AuPd$_{9}$In$_{2}$ (space group Cmmm), pressure: 6 GPa | r2SCAN | lattice parameter a: 5.583 Å | b lattice parameter: 16.73 Å | lattice constant c: 3.950 Å | crystallographic density D$_{x}$: 12.46 g/cm3 | average nearest-neighbor distance: 2.784 Å | average nearest-neighbor distance at the 12-coordinate Pd site: 2.791 Å
Ba2HfZrO6 (space group P4/mmm) | PBE | lattice parameter a: 5.966 Å | lattice constant c: 4.218 Å | crystallographic density D$_{x}$: 7.082 g/cm3 | average nearest-neighbor distance: 2.278 Å
SnGe$_{2}$ (space group P$\bar{3}$m1) | PBEsol | lattice parameter a: 4.220 Å | lattice constant c: 10.36 Å | crystallographic density D$_{x}$: 5.488 g/cm3 | average nearest-neighbor distance: 2.509 Å
BaSrHf2O6 (space group P4/mmm), at 3 GPa | PBE | lattice parameter a: 4.149 Å | lattice constant c: 8.298 Å | crystallographic density D$_{x}$: 7.879 g/cm3 | average nearest-neighbor distance: 2.237 Å | average nearest-neighbor distance at the 6-coordinate Hf site: 2.075 Å
PX-phase PbTiO$_{3}$, +2% axial strain in the [001] direction | PBE | lattice parameter a: 12.58 Å | lattice constant c: 3.870 Å | crystallographic density D$_{x}$: 6.571 g/cm3 | average nearest-neighbor distance: 1.931 Å | minimum distance from Ti to its nearest neighbors: 1.775 Å | longest center-to-vertex distance in the Ti coordination polyhedron: 1.993 Å; vs experimental value: unstrained PbTiO3 (P4mm): density = 7.9 g/cm³ (single crystal); unstrained PbTiO3 (I4/m): a = 12.385, c = 3.82 Å (293 K, diffraction)
V$_{2}$Al$_{5}$Ge$_{5}$ (space group Cmcm) | PBE | lattice parameter a: 5.416 Å | b lattice parameter: 13.01 Å | lattice constant c: 11.40 Å; vs experimental value: a = 5.407, b = 12.978, c = 11.362 Å (293 K, diffraction, on the paper's own axes)
In (space group Im$\bar{3}$m) | r2SCAN | lattice parameter a: 3.762 Å | crystallographic density D$_{x}$: 7.162 g/cm3 | average nearest-neighbor distance: 3.258 Å; vs experimental value: In (A6, I4/mmm): density = 7.31 g/cm³ (298 K)
calcite-type AlBO$_{3}$ | PBE | lattice parameter a: 4.507 Å | lattice constant c: 13.93 Å | crystallographic density D$_{x}$: 3.487 g/cm3 | average nearest-neighbor distance: 1.498 Å; vs experimental value: a = 4.464, c = 13.745 Å (diffraction)
NiAs-type PtSb (space group P6$_{3}$/mmc), ε$_{biax}$ = +2% in the (11$\bar{2}$0) plane | PBE | lattice parameter a: 4.264 Å | lattice constant c: 5.648 Å | crystallographic density D$_{x}$: 12.11 g/cm3 | average nearest-neighbor distance: 2.807 Å | minimum distance from Sb to its nearest neighbors: 2.807 Å | longest center-to-vertex distance in the Sb coordination polyhedron: 2.829 Å; vs experimental value: unstrained PtSb (NiAs type, P63/mmc): a = 4.14 Å
MgNd2Cu2 (space group P4/mbm), -2.4% biaxial strain in the (001) plane | PBEsol | lattice parameter a: 7.380 Å | lattice constant c: 4.015 Å | crystallographic density D$_{x}$: 6.679 g/cm3 | average nearest-neighbor distance: 2.780 Å | minimum distance from Nd to its nearest neighbors: 2.941 Å | longest center-to-vertex distance in the Nd coordination polyhedron: 2.980 Å; vs experimental value: unstrained MgNd2Cu2 (P4/mbm): a = 7.783, c = 3.84 Å (diffraction)
beta-Cr2N (space group P-31m), -0.75% biaxial strain in the (0001) plane | PBEsol | lattice parameter a: 4.682 Å | lattice constant c: 4.397 Å | crystallographic density D$_{x}$: 7.040 g/cm3 | average nearest-neighbor distance: 1.896 Å | minimum distance from N to its nearest neighbors: 1.890 Å | longest center-to-vertex distance in the N coordination polyhedron: 1.916 Å; vs experimental value: unstrained Cr2N (hexagonal, P-31m): density = 6.51 g/cm³ (theoretical); unstrained Cr2N (ε, hexagonal, P-31m): a = 4.8, c = 4.47 Å
CaCu$_{2}$SnSe$_{4}$ (space group I$\bar{4}$) | PBEsol | lattice parameter a: 5.817 Å | lattice constant c: 12.00 Å | crystallographic density D$_{x}$: 4.923 g/cm3 | average nearest-neighbor distance: 2.481 Å